Computed values

[r2SCAN+rVV10] AgPdMgLiSb2 (Pmm2): incompressibility = 72 GPa
[r2SCAN] RhAlSr2O6 (Fm-3m): incompressibility = 182 GPa
[r2SCAN+rVV10] germanane (GeH) (P-3m1): incompressibility = 24 GPa
[r2SCAN+rVV10] Cs2Si2Te2Se3 (P213): incompressibility = 11 GPa
[r2SCAN+rVV10] Be4ZnTe5 (R3m): incompressibility = 59 GPa
[r2SCAN] ScTbSe2 (C2/m): incompressibility = 84 GPa
[r2SCAN+rVV10] CuAsSe2 (Pnma): incompressibility = 44 GPa
[r2SCAN] RuAs (P63/mmc): incompressibility = 194 GPa
[r2SCAN+rVV10] InGaSe3 (C2/m): incompressibility = 57 GPa
[r2SCAN] FeMnLiSiN4 (I-4): incompressibility = 162 GPa
[r2SCAN] Sc3ZrN4 (Cmmm): incompressibility = 226 GPa
[r2SCAN] BiTlTe2 (R3m): incompressibility = 29 GPa
[r2SCAN+rVV10] rock-salt HgPo: incompressibility = 54 GPa
[r2SCAN] AuNa2P (Cmcm): incompressibility = 36 GPa
[r2SCAN] half-Heusler SnAuY: incompressibility = 89 GPa
[r2SCAN] Tc5Si3 (Pbam): incompressibility = 259 GPa
[r2SCAN] ScO2 (Immm): incompressibility = 140 GPa
[r2SCAN+rVV10] α-SnSe: incompressibility = 30 GPa; vs experiment: bulk modulus 31.1 GPa (alpha-SnSe, GeS type, orthorhombic Pnma, synchrotron powder XRD in DAC)
[r2SCAN] Ir2MnSe4 (P2/m): incompressibility = 115 GPa
[LDA] BiTl (P63/mmc): incompressibility = 49 GPa
[r2SCAN] Mg3InO4 (Pm-3m): incompressibility = 150 GPa
[r2SCAN+rVV10] Al5Tl3As8 (P-4): incompressibility = 66 GPa
[r2SCAN] TaTiC2 (I41/amd): incompressibility = 303 GPa
[PBEsol] VSi2 (I4/mmm): incompressibility = 186 GPa; vs experiment: VSi2 (P6222): bulk modulus 167.2 GPa (single crystal, Hill average of measured single-crystal elastic constants)